Computed values

Q: What does MS-PBEl give for ScSi<sub>2</sub> (Cmcm, orthorhombic)?
A: The V/N is 17.0 Å3/atom.
Experiment gives ScSi2 (P6/mmm) a volume of 15.02 Å³/atom (diffraction).

Q: What does PBEsol give for MgMoSe<sub>4</sub> (P2/c, monoclinic)?
A: The V/N is 22.8 Å3/atom.